First-principles data

WTiSiGe3 (Cm)
functional: DFT-r2SCAN
ΔEf: -0.13 eV/atom

B20 FeSi
functional: HSEsol
calculated minimum vertical band gap: 1.437 eV
observed: smallest direct gap = 0.07 eV (cubic FeSi (B20), single crystal, 7 K, spectroscopic ellipsometry)

RuPt (Pm-3m), at the lattice parameters of RuAl
functional: DFT-r2SCAN
remark: without LO-TO splitting
highest optical phonon frequency at Γ: 222 1/cm

NaCa2AsO (P4/mmm)
functional: mBEEF
ΔEf: -1.82 eV/atom

HfRhCuSi2 (I-4m2)
functional: DFT-HSE06
volume: 14.5 Å3/atom

SrZrP2O8 (P-3m1)
functional: SevenNet-0 (machine-learned potential)
incompressibility: 67 GPa

Sn2S3Te (P3m1)
functional: r²SCAN+rVV10
volume: 25.3 Å3/atom

AuAg4 (Immm)
functional: AM05
lowest optical-branch frequency at the BZ center (negative for an imaginary mode): 54.12 1/cm